DFT results

crystal  symmetry  method  remark  formation energy from the elements [eV/atom]  experiment
Al$_{2}$In$_{2}$PSb$_{3}$  #156  r2SCAN+rVV10  doubtful: it includes the strain energy of another functional's geometry  -0.23  -
Ag$_{2}$Ti  #63  PBEsol  not the ground state  -0.01  -
Os2B3  P63/mmc  LAK  -  -0.25  -
CV$_{6}$Zn$_{2}$  #139  PET-OMat-S (machine-learned potential)  -  -0.12  -
MgSb$_{2}$Sr$_{2}$  #36  r2SCAN  -  -1.13  -
GaNiRuZn  #216  vdW-DF2  -  -0.13  -
AgGaSr$_{2}$  #225  LDA  -  -0.29  -
Cu$_{2}$S$_{3}$Sn  #36  MS0  -  -0.29  Cu2S3Sn (Cc): formation enthalpy = -263.8 kJ/mol (powder, measured enthalpy of 2CuS + SnS reaction)
GaO$_{6}$Sc$_{3}$  #164  SevenNet-l3i5 (machine-learned potential)  -  -2.93  -
Ag$_{8}$CaSr$_{3}$  #8  PBEsol  -  -0.27  -
Ag$_{2}$Mg$_{3}$Rh  #123  optPBE-vdW  -  -0.36  -
PtTeY$_{2}$  #160  PBEsol  -  -1.26  -
Mg$_{4}$O$_{7}$Zn$_{3}$  #139  SCAN+rVV10  doubtful: it includes the strain energy of another functional's geometry  -2.46  -
Au$_{2}$Ca$_{4}$PSb  #10  PBEsol  -  -0.91  -
BeAlB  F-43m  SevenNet-l3i5 (machine-learned potential)  -  -0.08  -
In$_{2}$SeTe  #160  mBEEF  doubtful: it includes the strain energy of another functional's geometry  -0.48  -
IrRuScZr  #216  RPA@r2SCAN  -  -0.89  -
BCNa  #194  PET-MAD-S 1.6 (machine-learned potential)  -  -0.16  -
TaTiMo10  P-1  HSE06  -  -0.10  -
HfS$_{3}$Se$_{7}$Zr$_{4}$  #156  LDA  doubtful: it includes the strain energy of another functional's geometry  -1.43  -
V6Mo3Ti2Cr  Immm  HSE06  -  0.06  -
Al2NP  Pmc21  LDA  doubtful: it includes the strain energy of another functional's geometry  -0.96  -
La$_{2}$Na$_{2}$SSe$_{3}$  #8  PBEsol  -  -1.76  -
Ag$_{2}$Ba$_{2}$Bi$_{2}$S$_{5}$Se  #6  HSE06  -  -0.98  -